Computed values

crystal; symmetry; case; expt.; method; remark; result
GaAl2As3; I-4m2; +1% biaxial strain in the (001) plane; -; r2SCAN meta-GGA; -; computed Eg 1.44 eV
ordered CdS0.75Se0.25; R3m; +2% equibiaxial strain in (0001), other strain components zero; -; GGA-PBE; -; "hole conductivity effective mass (directional harmonic mean) 0.297 m_e; strain energy per atom 6.606 meV/atom; average in-plane stress (σxx + σyy)/2 (tensile > 0) 2.169 GPa"
Ta2As3P; Cm; -2% uniaxial strain along [001]; -; GGA-PBEsol; -; "longest As bond length in the first coordination shell 3.042 Å; average lateral strain 0.447 %"
FeCoNi2B4; Cm; -; -; LDA (VWN); -; magnetic moment 0.11 μ_B/atom
InB2P3; Fmm2; -; -; rVV10; -; ΔHf 0.17 eV atom⁻¹
WTi2VS8; Cmm2; +3.6% (001) biaxial strain; -; GGA-PBEsol; -; "N(E) within ~0.4 eV of EF 0.594 states/eV per atom; strain energy per atom 28.39 meV/atom; average in-plane stress (σxx + σyy)/2 (tensile > 0) 6.647 GPa"
SrRuO3; Imma; +1.5% biaxial strain in the (001) plane; unstrained SrRuO3 (orthorhombic, Pnma): density = 6.484 g/cm³; GGA-PBEsol; -; "a-axis length 5.569 Å; lattice parameter b 7.894 Å; lattice parameter c 5.514 Å; ρ_calc 6.486 g/cc; mean nearest-neighbor separation 2.079 Å; distance from strontium to the closest atom in its first coordination shell 2.451 Å"
NaPF4; R-3m; -; -; r2SCAN meta-GGA; -; computed Eg 3.41 eV
Y2SiWO8; I-4; uniaxial strain ∥ [001]: +0.5%; -; PET-OMat-S (machine-learned potential); -; "strain energy per atom 0.159 meV/atom; uniaxial stress (tension positive) 0.868 GPa"
V3P2Se3; P-62m; -; -; GGA-PBE; -; magnetic moment 0.32 μ_B/atom
InGaNSb; R3m; +0.8% (10-10) biaxial strain; -; GGA-PBEsol; -; volume per atom 22.0 A^3/atom
Ti3VSi8; Amm2; -0.8% biaxial strain in the (001) plane; -; RPBE; -; N(E) within ~0.4 eV of EF 0.376 states/eV per atom
Fe2Co3Pt3; P-4m2; -; -; GGA-PBEsol; -; magnetic moment 1.52 μ_B/atom
AgP2VSe6; C2; -; -; r2SCAN+rVV10; doubtful: it includes the strain energy of another functional's geometry; ΔHf -0.37 eV atom⁻¹
Al4As3PO16; I-4; +1.5% uniaxial strain along [001]; -; GGA-PBE; -; computed minimum direct band gap 4.318 eV
Bi3SbSe2Te4; -; nanosheet, isotropic in-plane strain of +1.5%; -; PET-OMat-S (machine-learned potential); -; "strain energy per atom 2.905 meV/atom; mean normal membrane stress (tension positive) 0.926 N/m"
NaVO2; C2/m; +1% biaxial strain in the (001) plane, other dimensions held; -; GGA-PBEsol; -; computed Eg 0.00 eV
Pb2SnI6; P-3m1; -; -; DFT-LDA; -; electron effective mass m* 0.31 m_e
Ga5AlAs6; P3m1; +1.6% axial strain along [1-100] at fixed cross-section; -; HSE06@PBE; -; computed Eg 0.79 eV
MgSiSb2O8; Amm2; -; -; MACE-MPA-0+D3(BJ) (machine-learned potential); -; ΔHf -1.78 eV atom⁻¹
MgCu4S5; I-4; -; -; PET-MAD-S 1.6 (machine-learned potential); -; "c44 23.72 GPa; Poisson's ratio from the Hill-averaged bulk and shear moduli 0.405; polycrystalline longitudinal sound velocity 5.138 km/s; S-wave velocity of the polycrystalline material 2.051 km/s; Debye temperature derived from elastic moduli 263.1 K"
Ir2GeSi2; I4/mmm; +2.25% equibiaxial strain in (001), other strain components zero; -; PET-OMat-S (machine-learned potential); -; "strain energy per atom 17.93 meV/atom; average in-plane stress (σxx + σyy)/2 (tensile > 0) 7.368 GPa"
ordered Hf0.6Ti0.4N; R-3m; uniaxial strain ∥ [0001]: -2%; -; PET-OMAD-S (machine-learned potential); -; "strain energy per atom 3.526 meV/atom; uniaxial stress (tension positive) -5.409 GPa"
Sb2S3; -; sheet, on the lattice of Sb2Se3; -; GGA-PBE; -; electron effective mass m* 0.20 m_e
chromium borate; R-3c; antiferromagnetic order between adjacent (0001) planes; -; PBE+U; -; maximum atom-resolved spin moment 2.897 μB
cubic perovskite potassium magnesium fluoride; -; +1% (110) biaxial strain; -; GGA-PBE; -; "strain energy per atom 0.787 meV/atom; average in-plane stress (σxx + σyy)/2 (tensile > 0) 1.361 GPa"
ordered GaAs0.25Sb0.75; Cmmm; -; -; r2SCAN meta-GGA; -; N(E) within ~0.2 eV of EF 0.479 states/eV per atom
SbGa4PAs4; Cm; -; -; GGA-PBE; doubtful; computed minimum direct band gap 0.677 eV
In2Al3P3As2; R3m; +2.4% (0001) biaxial strain; -; RPBE; -; electron effective mass m* 0.09 m_e
B2 RuAl; Pm-3m; +2% uniaxial strain along [111]; unstrained RuAl (Pm-3m): volume = 13.39 Å³/atom (diffraction); r2SCAN meta-GGA; -; volume per atom 13.4 A^3/atom
Al3As2Sb; P3m1; -; -; GGA-PBE; -; electron effective mass m* 0.09 m_e
ordered W0.5Mo0.5O3; Amm2; +3% (001) biaxial strain; -; rev-vdW-DF2; -; "longest W bond length in the first coordination shell 1.987 Å; (001) out-of-plane strain -3.305 %"